Computed values

At the EAM (force field) level, alpha-zirconium in P63/mmc, hexagonal shows an elastic constant C44 of 30.61 GPa, a Poisson's ratio (Hill average) of 0.356, a longitudinal speed of sound in a polycrystal of 4.599 km/s, a transverse speed of sound in a polycrystal of 2.172 km/s and an elastic Debye temperature of 255.2 K. When it is measured, the C44 is 32 GPa (hcp, single crystal, 298 K), the Poisson's ratio is 0.34 (polycrystal, 295 K), the longitudinal speed of sound is 4.65 km/s (polycrystal, 293 K), the transverse speed of sound is 2.25 km/s (polycrystal, 293 K) and the Debye temperature is 290 K (calorimetric, limit T to 0 K).
At the PET-OMAD-S (machine-learned potential) level, InScN2 in P3m1 shows an elastic constant C44 of 43.89 GPa, a Poisson's ratio (Hill average) of 0.349, a longitudinal speed of sound in a polycrystal of 6.185 km/s, a transverse speed of sound in a polycrystal of 2.979 km/s and an elastic Debye temperature of 406.4 K.
According to GGA-PBEsol, B2 RuHf has an elastic constant C44 of 85.52 GPa, a Poisson's ratio (Hill average) of 0.290, a longitudinal speed of sound in a polycrystal of 5.027 km/s, a transverse speed of sound in a polycrystal of 2.733 km/s and an elastic Debye temperature of 357.0 K.
At the GGA-PBEsol level, sellaite (magnesium fluoride) shows an elastic constant C44 of 53.01 GPa, a Poisson's ratio (Hill average) of 0.282, a longitudinal speed of sound in a polycrystal of 7.337 km/s, a transverse speed of sound in a polycrystal of 4.043 km/s and an elastic Debye temperature of 605.1 K. Experiment gives MgF2 (P42/mnm) a C44 of 55.2 GPa (single crystal, 298 K, ultrasonic pulse), a Poisson's ratio of 0.269, a longitudinal speed of sound of 7.41 km/s (rutile, polycrystal, 298 K, ultrasonic pulse), a transverse speed of sound of 4.14 km/s (rutile, polycrystal) and a Debye temperature of 535 K (tetragonal, single crystal).
According to PET-OMat-S (machine-learned potential), rhombohedral TiTaC in R3m, rhombohedral has an elastic constant C44 of 25.45 GPa, a Poisson's ratio (Hill average) of 0.370, a longitudinal speed of sound in a polycrystal of 4.937 km/s, a transverse speed of sound in a polycrystal of 2.240 km/s and an elastic Debye temperature of 314.6 K.
At the SevenNet-0 (machine-learned potential) level, tetragonal AlCo2Nb in P4/mmm, tetragonal shows an elastic constant C44 of 46.88 GPa, a Poisson's ratio (Hill average) of 0.405, a longitudinal speed of sound in a polycrystal of 6.139 km/s, a transverse speed of sound in a polycrystal of 2.457 km/s and an elastic Debye temperature of 351.4 K.
According to GGA-PBEsol, wurtzite InN in P63mc (+1% uniaxial strain along [0001]) has an elastic constant C44 of 46.90 GPa, an energy relative to the unstrained cell of 0.828 meV/atom, a uniaxial stress, positive in tension of 1.764 GPa, a Poisson's ratio (Hill average) of 0.320, a longitudinal speed of sound in a polycrystal of 5.458 km/s and a transverse speed of sound in a polycrystal of 2.806 km/s. In experiments on InN (P63mc), the C44 is 55 GPa (film, grazing-incidence inelastic x-ray scattering).
According to GGA-PBEsol, defect chalcopyrite cadmium thioaluminate has an elastic constant C44 of 33.31 GPa, a highest zone-centre vibration of the computed cell of 445.5 cm⁻¹, a Poisson's ratio (Hill average) of 0.270, a longitudinal speed of sound in a polycrystal of 4.724 km/s, a transverse speed of sound in a polycrystal of 2.653 km/s and an elastic Debye temperature of 313.2 K.
According to GGA-PBEsol, RhAl in R-3m has an elastic constant C44 of 107.0 GPa, a highest zone-centre vibration of the computed cell of 322.6 cm⁻¹, a Poisson's ratio (Hill average) of 0.277, a longitudinal speed of sound in a polycrystal of 6.646 km/s, a transverse speed of sound in a polycrystal of 3.694 km/s and an elastic Debye temperature of 519.1 K.
According to Stillinger-Weber (force field), hexagonal ZnHgS2 in P63mc, hexagonal has an elastic constant C44 of 23.31 GPa, a Poisson's ratio (Hill average) of 0.353, a longitudinal speed of sound in a polycrystal of 4.503 km/s, a transverse speed of sound in a polycrystal of 2.146 km/s and an elastic Debye temperature of 255.2 K.
According to GGA-PBEsol, cubic gold (Au) in Fm-3m, cubic (under 1.5 GPa) has an elastic constant C44 of 39.16 GPa, a Poisson's ratio (Hill average) of 0.432, a longitudinal speed of sound in a polycrystal of 3.366 km/s, a transverse speed of sound in a polycrystal of 1.161 km/s and an elastic Debye temperature of 153.3 K. Measurements on Au (Fm-3m) at ambient pressure find a Poisson's ratio of 0.42 (hard drawn), a longitudinal speed of sound of 3.24 km/s (polycrystal, 295 K) and a transverse speed of sound of 1.2 km/s (polycrystal, 295 K). Measurements on Au (cubic, Fm-3m) at ambient pressure find a C44 of 42 GPa (single crystal, 296.5 K). Measurements on Au (fcc, Fm-3m) at ambient pressure find a Debye temperature of 165 K (0 K, calorimetric).
According to PET-OMAD-S (machine-learned potential), NiAs-type titanium arsenide has an elastic constant C44 of 126.6 GPa, a Poisson's ratio (Hill average) of 0.297, a longitudinal speed of sound in a polycrystal of 5.643 km/s, a transverse speed of sound in a polycrystal of 3.032 km/s and an elastic Debye temperature of 391.6 K.
At the GGA-PBEsol level, CaGaGeH in P3m1 shows an elastic constant C44 of 39.42 GPa, a Poisson's ratio (Hill average) of 0.194, a longitudinal speed of sound in a polycrystal of 5.025 km/s, a transverse speed of sound in a polycrystal of 3.096 km/s and an elastic Debye temperature of 395.7 K.
At the GGA-PBEsol level, B2 AgMg in Pm-3m, cubic shows an elastic constant C44 of 56.61 GPa and a Poisson's ratio (Hill average) of 0.319. Experimentally, AgMg (Pm-3m) has a C44 of 47.55 GPa (single crystal, 300 K, ultrasonic pulse-echo).
At the PET-OMAD-S+D3(BJ) (machine-learned potential) level, rhombohedral AlBNAs in R3m, rhombohedral shows an elastic constant C44 of 65.62 GPa, a Poisson's ratio (Hill average) of 0.257, a longitudinal speed of sound in a polycrystal of 7.946 km/s, a transverse speed of sound in a polycrystal of 4.544 km/s and an elastic Debye temperature of 654.9 K.
At the MACE-MPA-0 (machine-learned potential) level, tetragonal RuCuAgTi in P4mm, tetragonal shows an elastic constant C44 of 53.72 GPa, a Poisson's ratio (Hill average) of 0.362, a longitudinal speed of sound in a polycrystal of 4.051 km/s, a transverse speed of sound in a polycrystal of 1.882 km/s and an elastic Debye temperature of 255.1 K.
At the PET-OMAD-S (machine-learned potential) level, tetragonal W2TaMo in P4/mmm, tetragonal shows an elastic constant C44 of 89.18 GPa, a Poisson's ratio (Hill average) of 0.338, a longitudinal speed of sound in a polycrystal of 4.786 km/s, a transverse speed of sound in a polycrystal of 2.366 km/s and an elastic Debye temperature of 313.7 K.
At the GGA-PBEsol level, cubic AlCuIr in F-43m, cubic shows an elastic constant C44 of 7.67 GPa, a Poisson's ratio (Hill average) of 0.475, a longitudinal speed of sound in a polycrystal of 4.194 km/s, a transverse speed of sound in a polycrystal of 0.912 km/s and an elastic Debye temperature of 126.1 K.
According to GGA-PBEsol, B2 NiAl in Pm-3m has an elastic constant C44 of 129.0 GPa, a Poisson's ratio (Hill average) of 0.305, a longitudinal speed of sound in a polycrystal of 6.767 km/s, a transverse speed of sound in a polycrystal of 3.584 km/s and an elastic Debye temperature of 525.0 K. As measured, it has a C44 of 116.8 GPa (single crystal) and a Poisson's ratio of 0.318 (ultrasonic pulse-echo).
According to GGA-PBEsol, tetragonal In4P3Bi in I-42m, tetragonal has an elastic constant C44 of 34.20 GPa, a Poisson's ratio (Hill average) of 0.299, a longitudinal speed of sound in a polycrystal of 4.012 km/s, a transverse speed of sound in a polycrystal of 2.147 km/s and an elastic Debye temperature of 234.9 K.
At the PET-OMAD-S (machine-learned potential) level, Sc2GaN3 in I4/mmm shows an elastic constant C44 of 163.9 GPa, a Poisson's ratio (Hill average) of 0.207, a longitudinal speed of sound in a polycrystal of 8.764 km/s, a transverse speed of sound in a polycrystal of 5.325 km/s and an elastic Debye temperature of 795.9 K.
At the PET-OMAD-S (machine-learned potential) level, rhombohedral cadmium germanium nitride (CdGeN2) in R3m, rhombohedral shows an elastic constant C44 of 44.51 GPa, a Poisson's ratio (Hill average) of 0.327, a longitudinal speed of sound in a polycrystal of 5.417 km/s, a transverse speed of sound in a polycrystal of 2.745 km/s and an elastic Debye temperature of 385.6 K.
At the LAK level, cubic AgCd in Pm-3m, cubic shows an elastic constant C44 of 40.45 GPa and a Poisson's ratio (Hill average) of 0.375.
According to PET-OMAD-S (machine-learned potential), rhombohedral In2NP in R3m, rhombohedral has an elastic constant C44 of 28.93 GPa, a Poisson's ratio (Hill average) of 0.322, a Vickers hardness (empirical estimate) of 5.226 GPa, a longitudinal speed of sound in a polycrystal of 4.829 km/s, a transverse speed of sound in a polycrystal of 2.475 km/s and an elastic Debye temperature of 303.2 K.